When SrPd4O8 [R-3m] is calculated with v2-sregTM, the theoretical bandgap energy is 0.00 eV.
When rock-salt OSr is calculated with rSCAN, the theoretical bandgap energy is 3.81 eV. Experimentally, OSr (Fm-3m) has a band gap of 5.8 eV.
When AuIn [Pnma] (under uniaxial strain of +3.6% in the [100] direction, other dimensions fixed) is calculated with DFT-r2SCAN, the theoretical bandgap energy is 0.00 eV. When unstrained AuIn (phase not stated) is measured, the band gap is 0 eV (a metal, no gap).
When CuOPTh [P4/nmm] is calculated with r2SCAN+SOC, the theoretical bandgap energy is 0.00 eV.
We ran DFT-r2SCAN on Al₄As₄GaP [Imm2] and found that its theoretical bandgap energy is 1.73 eV.
When Li2AgAsSeS3 [Cm] (-1.2% biaxial strain in the (100) plane) is calculated with DFT-HSE06, the theoretical bandgap energy is 2.44 eV.
We ran PBEsol+DMFT on AgCl₆CsRu [P312] and found that its theoretical bandgap energy is 0.34 eV.
We ran HSEsol on AlCaSSb [R3m] and found that its theoretical bandgap energy is 1.97 eV.
When K2Au2ZrTe4 [C222] is calculated with WC, the theoretical bandgap energy is 0.45 eV.
We ran HISS on C₃₂H₃₀O₈S₂ [P-1] (under 0.5 GPa) and found that its theoretical bandgap energy is 1.28 eV.
When delafossite PdCoO2 [R-3m] (+1.5% shear strain between [1-100] and [0001]) is calculated with DFT-PBEsol, the theoretical bandgap energy is 0.00 eV. Experimentally, unstrained PdCoO2 (delafossite, R-3m) has a band gap of 0 eV (metallic, no gap).
When O₆Sb₂Te [Cmce] is calculated with revM11, the theoretical bandgap energy is 7.17 eV.
When rock-salt ScSe [Fm-3m] (-3% biaxial strain in the (111) plane) is calculated with DFT-HSE06, the theoretical bandgap energy is 0.00 eV.
When S₃Se₅Ti₄ [Pm] (in the unit cell of Hf₄Se₅S₃) is calculated with rVV10, the theoretical bandgap energy is 0.21 eV.
We ran DFT (LDA) on alpha-AgGaO2 [R-3m] (+1.6% uniaxial strain along [0001], other dimensions held) and found that its theoretical bandgap energy is 0.68 eV. When unstrained AgGaO2 (R-3m) is measured, the optical gap is 2.38 eV (optical onset).
We ran DFT-PBEsol on TaWN2 [P-3m1] and found that its theoretical bandgap energy is 0.00 eV.
We ran DFT-HSE06 on PbTe₂Zn [P3m1] (in the unit cell of HgZnTe₂) and found that its theoretical bandgap energy is 0.43 eV.
When CdSeTeZn [R3m] is calculated with GW (G0W0@HSE06), the theoretical bandgap energy is 1.15 eV.
We ran DFT-PBEsol on Co₂FeMn₃Ni₆ [Pmm2] ((001) biaxial strain, ε = +1%) and found that its theoretical bandgap energy is 0.00 eV.
We ran WC on AgGaLa₂ [Fm-3m] and found that its theoretical bandgap energy is 0.00 eV.
We ran AM05 on NbPt₃ [Pm-3m] (under uniaxial strain of +1.5% in the [001] direction, other dimensions fixed) and found that its theoretical bandgap energy is 0.00 eV.
When IMgPZn [Pmm2] is calculated with DFT (LDA), the theoretical bandgap energy is 1.41 eV.
When Cu₃Ta [Fm-3m] is calculated with HISS, the theoretical bandgap energy is 0.00 eV.
We ran DFT-PBEsol on MgIrSn2 [Cmcm] (-1.5% uniaxial strain along [001]) and found that its theoretical bandgap energy is 0.00 eV.
When Cd₂HgS₄Zn [Pm] ((001) biaxial strain, ε = -3%) is calculated with HSE06@PBE, the theoretical bandgap energy is 1.71 eV.
We ran SOGGA on As₂B₅N₃ [Cm] and found that its theoretical bandgap energy is 0.00 eV.
When CKNO [R3m] is calculated with GW (G0W0@r2SCAN), the theoretical bandgap energy is 7.79 eV.
We ran DFT-r2SCAN on K2BaIrO5 [Immm] (+1% biaxial strain in the (001) plane, other dimensions held) and found that its theoretical bandgap energy is 0.00 eV.
When InGa6As5Bi2 [Imm2] is calculated with DFT-r2SCAN, the theoretical bandgap energy is 0.00 eV.
When Mn₄NbTi [P-3m1] is calculated with DFT-r2SCAN, the theoretical bandgap energy is 0.00 eV.
We ran DFT-HSE06 on AsW [Pnma] ((001) biaxial strain, ε = +2%) and found that its theoretical bandgap energy is 0.00 eV.
We ran DD-RSH-CAM on C₁₄H₁₂N₂O₄ [P-1] (+1.6% (001) biaxial strain, out-of-plane dimension fixed) and found that its theoretical bandgap energy is 5.86 eV.